Calculated properties

AgCuAu (space group I4mm) (at 16 GPa) was studied in MACE-MPA-0 (machine-learned potential), where its volume equals 14 Å^3/atom.

In the lab, TiBr4 (Pa-3) shows a volume of 35.67 Å³/atom (diffraction). Within PBE+D3(BJ), monoclinic TiBr4 (titanium(IV) bromide) (space group C2/c) is found to have a volume of 29 Å^3/atom.

rhombohedral ScYO3 (space group R3c) was studied in MACE-MPA-0+D3(BJ) (machine-learned potential), where its volume equals 13 Å^3/atom.

trigonal ordered GaTe0.25Se0.5S0.25 (space group P3m1) was studied in RPBE+D3, where its volume equals 26 Å^3/atom.

Within CHGNet 0.3.0 (machine-learned potential), In2TeS (space group Ama2) is found to have a volume of 34 Å^3/atom.

Within PET-OMat-S (machine-learned potential), orthorhombic HfSnO4 (space group Cmmm) is found to have a volume of 13 Å^3/atom.

orthorhombic ZrVN2 (space group Pmmn) was studied in DFT (PBE), where its volume equals 11 Å^3/atom.

In the lab, unstrained TaSi2 (P6422) shows a volume of 14.47 Å³/atom (diffraction). C40 tantalum disilicide (space group P6_422) (-2.25% biaxial strain in the (11-20) plane) was studied in MACE-MPA-0 (machine-learned potential), where its volume equals 14 Å^3/atom.

Experiment gives Fe (Im-3m) a volume of 11.77 Å³/atom (300 K, diffraction). bcc elemental iron was studied in RPBE, where its volume equals 12 Å^3/atom.

tetragonal ordered Sc0.6In0.4N (space group I4/mmm) (+0.5% biaxial strain in the (001) plane) was studied in RPBE, where its volume equals 13 Å^3/atom.

Within DFT (PBE), cubic La2FeTiS6 (space group Fm-3m) is found to have a volume of 20 Å^3/atom.

monoclinic Pt7NiGe3Si5 (space group Pm) (+2.4% biaxial strain in the (001) plane) was studied in MACE-MPA-0 (machine-learned potential), where its volume equals 16 Å^3/atom.

Within PBE+D3(BJ), rhombohedral TiReS2Se2 (space group R3m) is found to have a volume of 19 Å^3/atom.

Within DFT (PBE), orthorhombic LiAgCu (space group Imma) is found to have a volume of 17 Å^3/atom.

tetragonal ordered InP0.5As0.5 (space group P-4m2) (+1% uniaxial strain along [100]) was studied in PBE+D3(BJ), where its volume equals 27 Å^3/atom.

cubic K2MnF6 (dipotassium hexafluoromanganate) (space group Fm-3m) was studied in DFT (PBEsol), where its volume equals 15 Å^3/atom.